Relaxed structures from a DFT study of a vacancy on O's site in ZrO2 (P21/c); fourfold O site

They can include metastable forms, forms that only their symmetry keeps from distorting, and reference structures, such as a clean host or a free molecule. Many lattices were held, and may come from another functional.

A supercell with the defect (95 O and 48 Zr atoms, charge +2), relaxed in r2SCAN:
143
Lattice="-4.2939 10.4579 -5.2507 -4.2939 -10.4579 -5.2507 -6.8705 0 10.5227" pbc="T T T"
Zr -7.664 0.246 -8.951
O -8.793 -1.269 -7.735
O -6.936 -4.348 -7.054
O -6.925 0.807 -7.016
Zr -10.399 -0.228 -6.74
Zr -8.12 -2.814 -6.339
Zr -8.025 2.294 -6.185
O -6.37 -1.762 -6.051
O -6.386 3.48 -6.063
O -4.545 -9.199 -5.351
O -4.498 -3.932 -5.385
O -4.532 1.272 -5.362
O -4.539 6.505 -5.364
O -9.681 1.226 -5.316
O -9.211 -1.305 -5.105
O -4.09 -6.491 -4.99
O -7.336 -3.541 -4.42
O -7.325 1.69 -4.375
O -7.355 6.988 -4.424
Zr -5.726 -7.704 -4.278
Zr -5.621 -2.418 -4.152
Zr -10.798 -2.403 -4.126
Zr -5.581 2.842 -4.132
Zr -5.62 8.089 -4.146
Zr -3.286 -4.9 -3.795
Zr -8.554 -5.021 -3.732
Zr -8.57 0.164 -3.671
Zr -3.375 0.207 -3.733
Zr -8.527 5.449 -3.734
Zr -3.383 5.47 -3.728
O -6.804 4.356 -3.459
O -11.962 -0.858 -3.432
O -6.824 -0.914 -3.427
O -6.606 -6.119 -3.333
O -4.845 -8.764 -2.69
O -4.938 -3.996 -2.726
O -10.102 -3.886 -2.744
O -4.97 1.33 -2.74
O -10.123 1.352 -2.715
O -4.956 6.615 -2.728
O -9.611 3.882 -2.561
O -4.489 -1.397 -2.519
O -9.657 -1.341 -2.486
O -4.488 3.888 -2.522
O -7.862 -4.367 -1.766
O -2.647 -4.392 -1.816
O -7.806 0.837 -1.774
O -12.954 0.89 -1.783
O -2.65 0.85 -1.802
O -7.784 6.103 -1.819
Zr -11.231 -0.195 -1.501
Zr -6.07 -0.249 -1.517
Zr -6.058 5.02 -1.524
Zr -6.201 -5.349 -1.444
Zr -9.025 -2.794 -1.061
Zr -3.81 -2.841 -1.089
Zr -8.966 2.401 -1.101
Zr -3.872 2.371 -1.141
Zr -8.984 7.617 -1.103
O -2.112 3.476 -0.879
O -7.277 -6.948 -0.772
O -7.247 -1.775 -0.809
O -2.077 -1.761 -0.831
O -12.39 -1.742 -0.807
O -7.216 3.481 -0.827
O -7.237 8.718 -0.818
O -10.563 -3.954 -0.1
O -5.404 -3.938 -0.084
O -10.547 1.283 -0.097
O -5.428 1.256 -0.116
O -10.545 6.505 -0.106
O -5.385 6.481 -0.094
O -4.872 -6.494 -0.047
O -10.075 -6.496 0.148
O -10.071 -1.257 0.13
O -4.917 -1.276 0.116
O -10.055 3.968 0.101
O -4.88 3.954 0.124
O -8.21 -8.714 0.837
O -13.383 -3.464 0.84
O -8.237 -3.481 0.846
O -13.355 1.74 0.842
O -3.128 1.73 0.777
O -8.23 1.774 0.834
O -8.223 6.974 0.815
Zr -6.491 -7.631 1.095
Zr -11.651 -2.389 1.117
Zr -6.504 -2.393 1.125
Zr -11.624 2.834 1.113
Zr -6.489 2.833 1.109
Zr -9.412 -5.013 1.548
Zr -9.398 0.237 1.535
Zr -4.29 0.198 1.529
Zr -9.396 5.446 1.532
O -7.663 -6.098 1.818
O -12.823 -0.856 1.825
O -7.66 -0.845 1.807
O -2.494 -0.81 1.799
O -12.851 4.334 1.846
O -7.654 4.372 1.812
O -10.978 -3.873 2.526
O -5.817 -3.884 2.521
O -10.979 1.35 2.534
O -5.829 1.352 2.524
O -10.982 6.577 2.524
O -10.487 -1.336 2.743
O -5.337 -1.34 2.747
O -10.495 3.891 2.744
O -5.321 3.89 2.748
O -10.508 -6.558 2.812
O -10.482 9.119 2.755
O -3.491 0.901 3.438
O -8.648 -4.361 3.467
O -8.655 0.87 3.465
O -8.65 6.103 3.456
Zr -6.909 -5.445 3.723
Zr -6.916 -0.2 3.741
Zr -12.048 5.016 3.75
Zr -6.923 5.01 3.744
Zr -12.081 -5.42 3.757
Zr -12.04 -0.228 3.758
Zr -9.811 -2.802 4.123
Zr -9.827 -8.052 4.191
Zr -9.825 2.4 4.164
Zr -4.698 2.402 4.171
Zr -9.83 7.632 4.168
O -8.071 -1.738 4.432
O -8.092 3.48 4.445
O -8.108 -6.952 4.461
O -6.255 1.276 5.163
O -10.911 -1.271 5.38
O -5.748 -1.257 5.373
O -10.921 3.969 5.379
O -10.919 9.204 5.398
O -9.04 -3.441 6.061
O -9.091 1.759 6.101
Zr -7.289 -2.367 6.362
Zr -7.358 2.842 6.389
Zr -5.109 0.234 6.796
O -8.508 -0.864 7.063
O -8.514 4.396 7.067
O -6.687 1.358 7.795
Zr -7.772 -0.223 8.992

A supercell with the defect (47 O and 24 Zr atoms, charge +2), relaxed in HSE06:
71
Lattice="6.0068 -5.2037 -5.2576 6.0068 5.2037 -5.2576 9.4308 0 5.2269" pbc="T T T"
Zr 12.941 0.234 -8.974
O 11.481 1.659 -7.975
O 11.788 -1.289 -7.762
O 13.703 0.827 -7.081
O 8.567 0.956 -7.126
Zr 15.419 -0.252 -6.81
Zr 10.202 -0.223 -6.763
Zr 7.346 2.424 -6.382
Zr 7.282 -2.774 -6.32
Zr 12.591 2.277 -6.222
O 14.213 -1.733 -6.072
O 9.003 -1.653 -6.02
O 9.019 3.569 -6.014
O 10.935 1.243 -5.351
O 16.04 1.252 -5.404
O 16.538 -1.286 -5.157
O 11.366 -1.279 -5.137
O 6.242 3.955 -5.132
O 6.197 -1.26 -5.003
O 8.121 -3.525 -4.495
O 8.173 1.719 -4.512
O 13.29 1.655 -4.439
Zr 14.948 -2.382 -4.169
Zr 9.871 2.846 -4.196
Zr 15.013 2.823 -4.158
Zr 9.799 -2.382 -4.15
Zr 6.998 0.34 -3.799
Zr 12.031 0.176 -3.709
Zr 17.168 0.195 -3.745
O 8.541 -0.938 -3.388
O 13.763 -0.898 -3.429
O 18.912 -0.874 -3.438
O 8.634 4.302 -3.441
O 10.49 -3.88 -2.769
O 15.635 1.349 -2.764
O 5.374 1.291 -2.738
O 10.468 1.336 -2.748
O 10.994 3.856 -2.584
O 10.912 -1.333 -2.53
O 16.083 -1.306 -2.487
O 12.83 -4.302 -1.889
O 7.656 0.881 -1.86
O 12.808 0.89 -1.845
O 2.48 0.951 -1.837
Zr 9.375 -0.201 -1.532
Zr 14.506 -0.189 -1.532
Zr 4.097 -0.08 -1.452
Zr 11.576 -2.844 -1.168
Zr 6.48 2.407 -1.103
Zr 11.627 2.383 -1.12
O 13.3 -1.708 -0.86
O 8.196 -1.714 -0.788
O 13.336 3.502 -0.804
O 15.239 1.303 -0.161
O 15.181 -3.94 -0.149
O 5.431 -1.251 -0.064
O 4.9 1.308 -0.102
O 10.076 1.252 -0.117
O 10.557 -1.269 0.106
O 12.338 -3.531 0.712
O 7.257 1.697 0.756
O 12.424 1.679 0.768
Zr 13.994 -2.467 0.954
Zr 14.104 2.841 1.068
Zr 6.08 0.22 1.496
Zr 11.197 0.239 1.482
O 7.773 -0.915 1.815
O 13.151 -0.886 1.914
O 9.642 1.344 2.476
O 10.133 -1.311 2.707
Zr 8.52 -0.222 3.694
